Mn1 Pd6 Rh1 (Fmmm) | MACE-MPA-0 (machine-learned potential) (remark: without LO-TO splitting) | ω_max(Γ) 195 cm⁻¹
CS2 (P42/mnm) | LDA (remark: without LO-TO splitting) | ω_max(Γ) 1527 cm⁻¹; vs measured: CS2 (Cmce): highest zone-centre phonon = 1530 cm⁻¹ (ATR infrared)